| formula | space group | functional | remark | result | measured |
|---|---|---|---|---|---|
| LiRuF₆ | R3̄, #148 | r²SCAN | - | mass density 3.743 g/cc; mean distance to the closest neighbouring atom 1.885 Å; lattice parameter c 13.50 Å | a = 5.074, c = 13.524 Å (299 K, synchrotron powder XRD) |
| Mo₂RhPt | Pmmm, #47 | r²SCAN | - | mass density 13.72 g/cc; mean distance to the closest neighbouring atom 2.660 Å; unit-cell edge length a 2.714 Å; cell length b 4.019 Å; lattice parameter c 5.436 Å; average distance from the Pt site to its 12 nearest neighbors 2.777 Å | - |
| AgAl3 | C2/c | r²SCAN | - | mass density 4.790 g/cc; mean distance to the closest neighbouring atom 2.810 Å; unit-cell edge length a 5.663 Å; cell length b 11.52 Å; lattice parameter c 4.879 Å; interaxial angle β in the conventional cell 124.7 degrees | - |
| Ta2Ru2VN5 | P-6m2 | r²SCAN | - | mass density 11.16 g/cc; mean distance to the closest neighbouring atom 2.101 Å; unit-cell edge length a 2.905 Å; lattice parameter c 13.95 Å; average distance from the Ru site to its 6 nearest neighbors 2.247 Å | - |
| Cd₂BiSbO₆ | R3̄, #148 | HSE | - | mass density 7.915 g/cc; mean distance to the closest neighbouring atom 2.069 Å; unit-cell edge length a 5.750 Å; lattice parameter c 14.32 Å; average distance from the Cd site to its 6 nearest neighbors 2.408 Å | - |
| LaHfNi2 | Amm2 | r²SCAN | - | mass density 9.493 g/cc; mean distance to the closest neighbouring atom 2.675 Å; unit-cell edge length a 4.292 Å; cell length b 3.450 Å; lattice parameter c 10.27 Å; average distance from the Hf site to its 7 nearest neighbors 2.794 Å | - |
| LaIr₃Zn₂ | P6/mmm, #191 | r²SCAN | - | mass density 13.46 g/cc; mean distance to the closest neighbouring atom 2.657 Å; unit-cell edge length a 5.480 Å; lattice parameter c 4.013 Å; average distance from the Ir site to its 8 nearest neighbors 2.648 Å | - |
| H₂MgO₂ | Cm, #8 | r²SCAN | - | mass density 2.500 g/cc; mean distance to the closest neighbouring atom 1.185 Å; unit-cell edge length a 6.083 Å; cell length b 9.619 Å; lattice parameter c 3.058 Å; interaxial angle β in the conventional cell 120.0 degrees | H2MgO2 (hexagonal, P-3m1): density 2.36 g/cm³ (298 K) |
| BaWS₄ | I4₁/a, #88 | HSE | - | mass density 4.288 g/cc; mean distance to the closest neighbouring atom 2.363 Å; unit-cell edge length a 6.504 Å; lattice parameter c 16.45 Å; average distance from the Ba site to its 8 nearest neighbors 3.306 Å | - |
| SrCa3Au4As4 | C2/m | r²SCAN | - | mass density 7.800 g/cc; mean distance to the closest neighbouring atom 2.778 Å; unit-cell edge length a 17.94 Å; cell length b 4.433 Å; lattice parameter c 7.671 Å; interaxial angle β in the conventional cell 115.3 degrees | - |
| Rb₂LiIrI₅Br | Cm, #8 | r²SCAN | - | mass density 4.793 g/cc; mean distance to the closest neighbouring atom 2.836 Å; unit-cell edge length a 13.70 Å; cell length b 7.939 Å; lattice parameter c 6.971 Å; interaxial angle β in the conventional cell 97.77 degrees | - |
| TaMo₂ | Cmmm, #65 | r²SCAN | - | mass density 12.66 g/cc; mean distance to the closest neighbouring atom 2.747 Å; unit-cell edge length a 4.528 Å; cell length b 13.54 Å; lattice parameter c 3.190 Å; average distance from the Ta site to its 8 nearest neighbors 2.775 Å | - |
| TiRhAl | P6₃/mmc, #194 | r²SCAN | - | mass density 6.720 g/cc; mean distance to the closest neighbouring atom 2.567 Å; unit-cell edge length a 4.408 Å; lattice parameter c 5.221 Å; average distance from the Rh site to its 11 nearest neighbors 2.729 Å | - |
| ZrSn₃O₈ | Pmmm, #47 | r²SCAN | - | mass density 6.468 g/cc; mean distance to the closest neighbouring atom 2.068 Å; unit-cell edge length a 3.209 Å; cell length b 6.767 Å; lattice parameter c 6.802 Å; average distance from the Zr site to its 6 nearest neighbors 2.089 Å | - |
| A15 V₃Ir | - | r²SCAN | - | mass density 10.65 g/cc; mean distance to the closest neighbouring atom 2.448 Å; unit-cell edge length a 4.756 Å; average nearest-neighbor distance around V (CN = 14) 2.764 Å | a = 4.79 Å (A15) |
| RbTlBa₂Cl₆ | R3, #146 | GGA-PBEsol | - | mass density 3.496 g/cc; mean distance to the closest neighbouring atom 3.050 Å; unit-cell edge length a 7.954 Å; lattice parameter c 20.21 Å; average distance from the Ba site to its 6 nearest neighbors 3.031 Å | - |
| Rb₂BaCd₂O₄ | C2/m, #12 | HSE | - | mass density 5.158 g/cc; mean distance to the closest neighbouring atom 2.349 Å; unit-cell edge length a 13.19 Å; cell length b 3.910 Å; lattice parameter c 9.577 Å; interaxial angle β in the conventional cell 128.9 degrees | - |
| InGaTe₂ | P3m1, #156 | r2SCAN+D3(BJ) | - | mass density 5.518 g/cc; mean distance to the closest neighbouring atom 2.683 Å; unit-cell edge length a 4.188 Å; lattice parameter c 17.42 Å; average distance from the Te site to its 3 nearest neighbors 2.759 Å | - |
| TiIrPtCo | Pmmm | r²SCAN | - | mass density 15.19 g/cc; mean distance to the closest neighbouring atom 2.642 Å; unit-cell edge length a 3.701 Å; cell length b 3.771 Å; lattice parameter c 3.870 Å; average distance from the Co site to its 12 nearest neighbors 2.674 Å | - |
| Y2In2Se | C2/m | r²SCAN | doubtful: two programs disagree under PBEsol | mass density 6.220 g/cc | - |
| Au2Al2SeS3 | Cm | HSE | - | mass density 5.277 g/cc; mean distance to the closest neighbouring atom 2.315 Å; unit-cell edge length a 7.678 Å; cell length b 7.692 Å; lattice parameter c 7.661 Å; interaxial angle β in the conventional cell 119.9 degrees | - |
| Zr₆Ga₂FeN₃ | C2/m, #12 | r²SCAN | - | mass density 6.805 g/cc; mean distance to the closest neighbouring atom 2.424 Å; unit-cell edge length a 5.636 Å; cell length b 9.764 Å; lattice parameter c 7.207 Å; interaxial angle β in the conventional cell 105.1 degrees | - |
| CaMgNb₂B₈ | Immm, #71 | r²SCAN | - | mass density 4.658 g/cc; mean distance to the closest neighbouring atom 2.016 Å; unit-cell edge length a 3.084 Å; cell length b 5.326 Å; lattice parameter c 14.61 Å; average distance from the Mg site to its 18 nearest neighbors 2.788 Å | - |
| TiTa2C2 | Immm | r²SCAN | - | mass density 11.32 g/cc; mean distance to the closest neighbouring atom 2.154 Å; unit-cell edge length a 3.134 Å; cell length b 4.359 Å; lattice parameter c 9.314 Å; average distance from the Ti site to its 4 nearest neighbors 2.188 Å | - |